| Crystal | Symmetry | System | Functional | Remark | Formation energy [eV/atom] | experiment |
|---|---|---|---|---|---|---|
| BAlNP | P3m1, No. 156 | - | PBEsol | - | -0.3 | - |
| LuYAl2O6 | Imm2, No. 44 | - | MACE-MPA-0+D3(BJ) (machine-learned potential) | - | -3.6 | - |
| Al2AsSb | R3m, No. 160 | - | PBEsol | - | -0.2 | - |
| HfNb3Se5O3 | Pmm2, No. 25 | - | SevenNet-l3i5 (machine-learned potential) | - | -1.4 | - |
| AgWO3 | Pm-3m, No. 221 | - | PBEsol | - | -1.5 | - |
| fluorite-type PtAl2 | Fm-3m, No. 225 | - | r²SCAN | - | -1.0 | formation enthalpy = -252 kJ/mol (quoted from the de Boer and Pretorius compilations) |
| Zr2TiN3 | C2/m, No. 12 | C2/m site ordering, fraction of unlike pairs = 44% | r²SCAN | doubtful: it includes the strain energy of another functional's geometry | -1.9 | - |
| wurtzite HgS | P63mc, No. 186 | initialized in the wurtzite phase | r²SCAN | doubtful | -0.2 | HgS (phase not stated): formation enthalpy = -58.2 kJ/mol (298 K) |
| Ga2Sb2S3Te3 | Cm, No. 8 | - | PBE+D3(BJ) | - | -0.3 | - |
| AlBAs2 | - | sheet | PBEsol | - | 0.5 | - |
| ReTe2 | Pa-3, No. 205 | - | revPBE | doubtful: it includes the strain energy of another functional's geometry | 0.3 | - |
| Si2C | P3m1, No. 156 | - | LDA | doubtful: it includes the strain energy of another functional's geometry | 0.1 | - |